As3RbZn4 in P4/mmm, #123 was studied in DFT (PBE) (remark: without LO-TO splitting), where its top optical phonon equals 217 cm⁻¹.
NiSi in Fm-3m was studied in optB86b-vdW, where its volume equals 13.2 Å³ per atom. Measurements on NiSi (Pnma) find a volume of 12.09 Å³/atom (diffraction).
Within DFT (LDA), HfO8Zr3 in Pmm2, #25 (+3% biaxial strain in the (001) plane) is found to have a calculated smallest direct gap of 3.535 eV.
CuCrSi2O6 in C222 was studied in PBE+U, where its lattice constant a equals 5.404 Å, its lattice constant b equals 10.29 Å and its lattice constant c equals 5.266 Å.
Within PBE+D3(BJ), AlB3N4 in Imm2 (remark: doubtful) is found to have a mean electron mass of 0.94 electron masses.
Within PBE+D3(BJ), As2S3 in C2/m, #12 is found to have a calculated band gap of 0.85 eV. Experimentally, As2S3 (amorphous) has an optical gap of 2.3 eV (absorption edge, glass).
Within GW (G0W0 from PBE), LiAlS2 in P3m1 is found to have a calculated band gap of 3.29 eV.
Na2Mn2O3F2 in C2/m was studied in PBE+U, where its largest spin moment on one atom equals 3.990 μB.
Within DFT (PBE), AlB2-type VB2 in P6/mmm (+0.8% uniaxial strain along [1-100]) is found to have a mean transverse strain of -0.143 %.
C2NbTa in P4/mmm, #123 (+1.5% uniaxial strain along [110]) was studied in DFT (PBEsol) (remark: without LO-TO splitting), where its top optical phonon equals 622 cm⁻¹.
GeSc4Te7 in P-3m1, #164 was studied in rev-vdW-DF2, where its energy of formation equals -1.01 eV per atom.
Within DFT (PBE), HNa in Fm-3m, #225 (+1% biaxial strain in the (001) plane) is found to have a volume of 14.4 Å³ per atom. As measured, unstrained HNa (Fm-3m) has a volume of 14.53 Å³/atom (diffraction).
Within DFT (PBEsol), HfO9Pb3SnZr in Pm, #6 (remark: doubtful) is found to have a mean electron mass of 0.36 electron masses.
Within DFT (PBE), Ag6InSn in P4/mmm (+2% biaxial strain in the (100) plane, other dimensions held) is found to have an energy relative to the unstrained cell of 7.233 meV/atom and a mean in-plane stress, positive in tension of 2.856 GPa.
HfSi8Ti7 in Cm, #8 (-2.4% uniaxial strain along [010], other dimensions held) was studied in DFT (PBE), where its density of states within about 0.4 eV of the Fermi level equals 0.395 states/eV per atom.
CoCrFe2Ti4 in R3m, #160 was studied in SevenNet-0 (machine-learned potential), where its bulk modulus equals 201 GPa.